Calculated properties

orthorhombic Cd2Zn3S2Se3 (Imm2), -0.75% uniaxial strain parallel to [010] by r²SCAN -> static permittivity 9.6
tetragonal Rh5Cd (P4/mmm) by HSE06 -> volume 14.4 Å³ per atom
orthorhombic HgZn3S2Se2 (Amm2) by PET-OMAD-S (machine-learned potential) (remark: without LO-TO splitting) -> top optical phonon 295 cm⁻¹
trigonal TaV2Pd9 (P-3m1) by SevenNet-0 (machine-learned potential) -> bulk modulus 161 GPa
orthorhombic Sc2InGaN4 (Amm2), -3.6% uniaxial strain parallel to [100] by rev-vdW-DF2 -> calculated band gap 1.31 eV
monoclinic YZnIn2 (C2/m) by TM -> density of states within about 0.4 eV of the Fermi level 0.354 states/eV per atom
tetragonal MgFePt2 (P4/mmm), under biaxial strain of +0.5% in the (001) plane by r²SCAN (remark: without LO-TO splitting) -> top optical phonon 306 cm⁻¹
cubic MgGaPd2 (Fm-3m) by rSCAN -> volume 14.9 Å³ per atom
tetragonal AgHg2InS4 (I-42m), +1% uniaxial strain parallel to [001] by r2SCANh -> volume 25.2 Å³ per atom
cubic KSrHgAs (F-43m) by PBEsol -> elastic constant C44 21.63 GPa, Poisson's ratio (Hill average) 0.232, longitudinal speed of sound in a polycrystal 3.202 km/s, transverse speed of sound in a polycrystal 1.892 km/s, elastic Debye temperature 204.1 K
tetragonal Ti2InSb3 (P-4m2) by HSE06 -> calculated band gap 0.00 eV
cubic W3Ru (Pm-3n) by PET-OMAD-S (machine-learned potential) -> energy of formation 0.08 eV per atom
trigonal TiVC2 (P3m1), in the TiSiC2 lattice by r²SCAN -> density of states within about 0.2 eV of the Fermi level 0.467 states/eV per atom, mean Fermi velocity 3.613 10⁵ m/s
rhombohedral GeBiSe3 (R-3) by rev-vdW-DF2 -> lowest optical phonon at the zone centre (negative if imaginary) 31.54 cm⁻¹
HfTiZn2 (Fm-3m) by HSE06 -> energy of formation -0.17 eV per atom
AgInSn2 (P4/mmm) by r²SCAN (remark: without LO-TO splitting) -> top optical phonon 102 cm⁻¹
YRhTe (F-43m) by LDA -> elastic constant C44 49.57 GPa, Poisson's ratio (Hill average) 0.307, longitudinal speed of sound in a polycrystal 4.801 km/s, transverse speed of sound in a polycrystal 2.534 km/s, elastic Debye temperature 302.4 K
monoclinic Pt4Pd4ZnAg (C2/m) by PBEsol -> density of states within about 0.4 eV of the Fermi level 1.188 states/eV per atom, shear modulus (Hill average) 59.86 GPa, Young's modulus (Hill average) 164.6 GPa, highest zone-centre vibration of the computed cell 220.5 cm⁻¹, energy of mixing from Pt2Pd2Zn and Pt2Pd2Ag in the Immm structure -0.158 meV/atom, Poisson's ratio (Hill average) 0.374
monoclinic KAlSe2 (C2) by vdW-DF3-opt2 -> mean electron mass 0.29 electron masses
PbRuTeO6 (P312), -1% biaxial strain in the (0001) plane by r²SCAN -> lowest optical phonon at the zone centre (negative if imaginary) 74.58 cm⁻¹
tetragonal W2IrRu (P4/mmm) by HSE06 (remark: without LO-TO splitting) -> top optical phonon 220 cm⁻¹
GaB3N3As (R3m) by BEEF-vdW -> density of states within about 0.2 eV of the Fermi level 0.066 states/eV per atom
tetragonal Sc3FeRh2 (P4/mmm) by TM -> net moment 0.00 μB per atom
orthorhombic GaAlB2P4 (Amm2) by HSE06 -> volume 15.7 Å³ per atom
Ga2Al3N5 (I4/mmm), at 8 GPa by PBEsol -> calculated smallest direct gap 3.057 eV [experimental value: Ga2Al3N5 (alloy, P63mc): band gap = 5.0 eV (film, 10 K, band-edge photoluminescence peak)]
trigonal Sn2GeSSe5 (P3m1) by PET-MAD-S 1.6+D3(BJ) (machine-learned potential) -> energy of formation -0.34 eV per atom
monoclinic Ti2Zr4N3 (Cm) by r²SCAN -> density 6.290 g/cm³, mean distance to the nearest neighbour 2.167 Å, lattice constant a 5.434 Å, lattice constant b 9.599 Å, lattice constant c 5.095 Å, β of the conventional cell 92.91 °
delafossite LaCuO2 (R-3m), -2.4% biaxial strain in the (0001) plane by r2SCAN+D3(BJ)-ATM+SOC -> volume 17.4 Å³ per atom [experimental value: unstrained LaCuO2 (R-3m): volume = 18.10 Å³/atom (diffraction)]
rhombohedral La2ZnAl3 (R-3m) by r²SCAN -> density of states within about 0.2 eV of the Fermi level 0.469 states/eV per atom
rhombohedral CuCdZn5Se7 (R3m) by PET-OMat-S (machine-learned potential) -> elastic constant C44 19.90 GPa, Poisson's ratio (Hill average) 0.317, longitudinal speed of sound in a polycrystal 4.013 km/s, transverse speed of sound in a polycrystal 2.077 km/s, elastic Debye temperature 239.9 K
AcAg2BSe2S2 (C2) by AM05 (remark: doubtful: it includes the strain energy of another functional's geometry) -> energy of mixing from AcAg2BS4 and AcAg2BSe4 in the I222 structure 4.140 meV/atom
Si5C3Ge2 (I-4m2) by r2SCAN-L -> volume 14.0 Å³ per atom